First-principles data

Crystal  Symmetry  Functional  Elastic stiffness coefficient c33 [GPa]  Elastic stiffness coefficient c44 [GPa]  Elastic stiffness coefficient c66 [GPa]  measured
CuSe3Br  Pmna  HSE  42.8  12.0  5.1  -
fcc Ca  -  BEEF-vdW  21.5  14.3  14.3  C44 16.3 GPa (fcc, single crystal, 295 K)
intermetallic Mg2Pb  Fm-3m  PBE0  79.2  35.6  35.6  C44 30.9 GPa
ceria (CeO2)  Fm-3m  vdW-DF2  295  44.3  44.3  C44 60 GPa (Brillouin scattering)
tetragonal MoBaO4  -  optB86b-vdW  86.0  28.7  34.9  -
cubic Laves phase Al2La  Fd-3m  AM05  151  44.8  44.8  -
rock-salt NaBr  Fm-3m  optB86b-vdW  48.6  10.1  10.1  C44 9.98 GPa (300 K)
C15 Al2Ca  Fd-3m  LDA  125  45.5  45.5  -